PbTe [P63/mmc] by DFT-PBEsol → mean atomic volume 34.0 Å³ per atom [measured: PbTe (Fm-3m): volume = 33.90 Å³/atom (diffraction)]
CaPbSn2O6 [Pmm2] by DFT-PBEsol → mean atomic volume 13.4 Å³ per atom
Sc3As2Se [P63/mmc], -1.5% [0001] uniaxial strain by DFT-PBEsol → mean atomic volume 19.8 Å³ per atom
Hg2Mg3Se3Te2 [Cm] by MACE-MPA-0 (machine-learned potential) → mean atomic volume 31.3 Å³ per atom
Ru2PtAl3 [P4/mmm] by SevenNet-l3i5 (machine-learned potential) → mean atomic volume 13.8 Å³ per atom
Ni4Au2Ag3 [C2/m] by PET-OMat-S (machine-learned potential) → mean atomic volume 14.6 Å³ per atom
ScOs2 [Fd-3m] by DFT-HSE06 → mean atomic volume 16.4 Å³ per atom
In5SbAlP7 [R3m] by DFT-r2SCAN → mean atomic volume 25.7 Å³ per atom
Y3RhAgPdGa3 [P-6], +0.75% [11-20] uniaxial strain by DFT-r2SCAN → mean atomic volume 19.9 Å³ per atom
Gd2S3-type Y2O3 [Pnma], pressure: 7.5 GPa by CHGNet 0.3.0 (machine-learned potential) → mean atomic volume 12.5 Å³ per atom [measured: Y2O3 (Ia-3) at ambient pressure: volume = 14.87 Å³/atom (diffraction)]
InGaP2 [P3m1], (0001) biaxial strain, ε = +1.5% by GFN1-xTB (tight binding) → mean atomic volume 24.6 Å³ per atom
PbZn4Te5 [R-3m], pressure: 1 GPa by DFT-r2SCAN → mean atomic volume 25.0 Å³ per atom
SmSF [P4/nmm] by DFT-PBEsol → mean atomic volume 16.9 Å³ per atom [measured: volume = 17.18 Å³/atom (diffraction)]
CoPd5 [R32] by DFT-PBEsol → mean atomic volume 14.1 Å³ per atom
Hg3ZnSTe3 [R3m] by DFT-r2SCAN → mean atomic volume 31.1 Å³ per atom
HfRh5 [Cmmm], pressure: 8 GPa by DFT-PBEsol → mean atomic volume 13.9 Å³ per atom